Simulation summary

compound, space group, lab value, functional, volume [Å³/atom]
calcium palladium antimonide (Ca3Pd2Sb4), "C2/m, no. 12", -, r2SCAN+rVV10, 24.9
CdTi(PO4)2, C2/m, -, r2SCAN, 12.1
CuNpO2(TeO3)2, "P-1, no. 2", -, r2SCAN+U+rVV10, 14.8
scandium nickel silicide (Sc2NiSi), "Amm2, no. 38", -, r2SCAN, 17.4
C22H20N2O3, "P1, no. 1", "volume 9.76 Å³/atom (150 K, diffraction)", r2SCAN+rVV10, 9.3
Ba3SnCl8, I4/mmm, -, r2SCAN+rVV10, 30.9
Nb5Mo4Cr, P4/mmm, -, r2SCAN, 16.3
Na2NpSnO6, P21/c, -, r2SCAN, 12.7